Simulation summary

At the SCAN+rVV10 level, TaW7 in P4/mmm shows a calculated energy gap of 0.00 eV.
At the WC level, CsNa2LaI6 in R3, No. 146 shows a calculated energy gap of 3.18 eV.
At the r²SCAN level, Ba2LiMgAu4Zn4 in C2/m, No. 12 shows a calculated energy gap of 0.00 eV.
In experiments on AgGaTe2 (I-42d), the band gap is 1.36 eV. According to HSE, chalcopyrite silver gallium telluride has a calculated energy gap of 1.18 eV.
At the HSE level, CsHO in Cmc21 shows a calculated energy gap of 5.48 eV.
At the r2SCAN+SOC level, KRbLiVTe4 in I-4, No. 82 shows a calculated energy gap of 0.74 eV.
According to HSE, CaAlNi4 in F-43m, No. 216 has a calculated energy gap of 0.00 eV.
In experiments on GeSe (orthorhombic, Pnma), the band gap is 1.1 eV (indirect). According to HSE, germanium selenide in P3m1, No. 156 has a calculated energy gap of 0.55 eV.